First-principles data

TiPt (space group Cmcm, #63) by HISS -> electronic DOS in a window of about ±0.2 eV centered on the Fermi energy 0.224 states/eV per atom, average vF 2.098 10⁵ m/s
PdAu2In (space group P4/mmm) by vdW-DF-C09 -> electronic DOS in a window of about ±0.2 eV centered on the Fermi energy 0.426 states/eV per atom, average vF 7.108 10⁵ m/s
Mn₂SnSe₄ (space group Cmmm, #65) by optB86b-vdW+SOC -> electronic DOS in a window of about ±0.2 eV centered on the Fermi energy 0.173 states/eV per atom, largest local spin magnetic moment μ_spin 4.116 μ_B, maximum on-site orbital magnetic moment (absolute value) 0.020 μ_B
hcp iridium, +3.6% biaxial strain in the (11-20) plane by optB88-vdW -> electronic DOS in a window of about ±0.2 eV centered on the Fermi energy 1.384 states/eV per atom, average vF 4.794 10⁵ m/s, E(ε) − E(0) 67.96 meV atom⁻¹, mean in-plane stress σ∥ (positive = tensile) 19.35 GPa
MoW2N3 (space group Cm) by DFT (PBEsol) -> electronic DOS in a window of about ±0.2 eV centered on the Fermi energy 0.507 states/eV per atom, arithmetic mean of the Voigt and Reuss shear moduli 179.6 GPa, Hill-averaged Young's modulus 467.5 GPa, ħω_p (directional average) 7.104 eV, orientation-averaged ρλ product 6.250 10⁻¹⁶ Ω m², ν (Hill average) 0.301
W2SiGe (space group Cmmm) by r2SCAN+rVV10 -> electronic DOS in a window of about ±0.2 eV centered on the Fermi energy 0.623 states/eV per atom, average vF 6.901 10⁵ m/s
Hf₂RuAl₃ (space group R-3m, #166) by HISS -> electronic DOS in a window of about ±0.2 eV centered on the Fermi energy 0.500 states/eV per atom
TiNb₂Si₂C₅ (space group P3m1, #156) by r2SCAN+SOC -> electronic DOS in a window of about ±0.2 eV centered on the Fermi energy 0.357 states/eV per atom
Zr₆AuSn (space group Pm-3, #200) by DFT (LDA) -> electronic DOS in a window of about ±0.2 eV centered on the Fermi energy 0.521 states/eV per atom
FeGa₂Si (space group P6₃/mmc, #194), -1.2% biaxial strain in the (0001) plane by vdW-DF3-opt1 -> electronic DOS in a window of about ±0.2 eV centered on the Fermi energy 0.429 states/eV per atom, E(ε) − E(0) 4.559 meV atom⁻¹, mean in-plane stress σ∥ (positive = tensile) -4.057 GPa
WNi2 (space group Immm) by OFR2 -> electronic DOS in a window of about ±0.2 eV centered on the Fermi energy 0.597 states/eV per atom, average vF 4.173 10⁵ m/s
MgLaZnIn₂ (space group I4mm, #107) by r2SCAN+rVV10 -> electronic DOS in a window of about ±0.2 eV centered on the Fermi energy 0.278 states/eV per atom
Sr₂AgZn (space group P4/mmm, #123) by DFT (r2SCAN) -> electronic DOS in a window of about ±0.2 eV centered on the Fermi energy 0.864 states/eV per atom, ħω_p (directional average) 5.089 eV, intraband plasma frequency ωp (E ∥ ab) 5.005 eV, Drude ħω_p (c-axis component) 5.251 eV, orientation-averaged ρλ product 12.12 10⁻¹⁶ Ω m², ρλ figure of merit for basal-plane transport 12.28 10⁻¹⁶ Ω m²
InAuNiSn (space group P3m1, #156), +0.75% biaxial strain in the (11-20) plane by hybrid DFT (HSE06) -> electronic DOS in a window of about ±0.2 eV centered on the Fermi energy 0.399 states/eV per atom, average vF 9.701 10⁵ m/s, mean in-plane stress σ∥ (positive = tensile) 0.969 GPa
MnAl (space group P4/mmm), at 10 GPa by BEEF-vdW -> electronic DOS in a window of about ±0.2 eV centered on the Fermi energy 0.965 states/eV per atom, average vF 2.783 10⁵ m/s, spin polarization near the Fermi level -82.31 %, largest local spin magnetic moment μ_spin 1.821 μ_B; vs experimental value: MnAl (τ, P4/mmm) at ambient pressure: ordered moment = 1.94 μB (for Mn)
FeCo2Ga (space group Fm-3m), +0.8% biaxial strain in the (001) plane by mBEEF -> electronic DOS in a window of about ±0.2 eV centered on the Fermi energy 0.361 states/eV per atom, average vF 4.998 10⁵ m/s, spin polarization near the Fermi level 9.70 %, largest local spin magnetic moment μ_spin 2.871 μ_B, E(ε) − E(0) 1.480 meV atom⁻¹, mean in-plane stress σ∥ (positive = tensile) 2.431 GPa
TaZr₃Mo₃Al (space group R3, #146) by vdW-DF2 -> electronic DOS in a window of about ±0.2 eV centered on the Fermi energy 1.103 states/eV per atom
ReCrB2 (space group Amm2) by OFR2 -> electronic DOS in a window of about ±0.2 eV centered on the Fermi energy 0.611 states/eV per atom, average vF 4.204 10⁵ m/s
SrMoF₆ (space group I4/m, #87), +1% uniaxial strain along [110] by vdW-DF-C09 -> electronic DOS in a window of about ±0.2 eV centered on the Fermi energy 0.974 states/eV per atom, spin polarization near the Fermi level 100 %, largest local spin magnetic moment μ_spin 1.616 μ_B
Al (space group Fm-3m), -3.6% uniaxial strain along [111] by LAK -> electronic DOS in a window of about ±0.2 eV centered on the Fermi energy 0.329 states/eV per atom, average vF 15.78 10⁵ m/s, ħω_p (directional average) 12.46 eV, intraband plasma frequency ωp (E ∥ ab) 12.67 eV, Drude ħω_p (c-axis component) 12.04 eV, orientation-averaged ρλ product 5.406 10⁻¹⁶ Ω m²; vs experimental value: unstrained Al (Fm-3m): plasma energy = 14.98 eV, plasma energy = 14.8 eV, product of resistivity and mean free path = 7.6 10⁻¹⁶ Ω m² (single crystal, by Fuchs' model, residual resistivity against thickness)
RuCuP (space group F-43m, #216), on the lattice of RuPdP by AM05 -> electronic DOS in a window of about ±0.2 eV centered on the Fermi energy 0.534 states/eV per atom, average vF 5.813 10⁵ m/s
HfZrB₄ (space group Pmmm, #47) by DFT (PBEsol) -> electronic DOS in a window of about ±0.2 eV centered on the Fermi energy 0.093 states/eV per atom, ħω_p (directional average) 4.552 eV, orientation-averaged ρλ product 22.42 10⁻¹⁶ Ω m²
Sr2Cu2InSi (space group P4mm) by optB86b-vdW -> electronic DOS in a window of about ±0.2 eV centered on the Fermi energy 0.522 states/eV per atom
TiNbIn2 (space group P4/mmm) by r2SCAN+D3(BJ) -> electronic DOS in a window of about ±0.2 eV centered on the Fermi energy 0.490 states/eV per atom, average vF 4.778 10⁵ m/s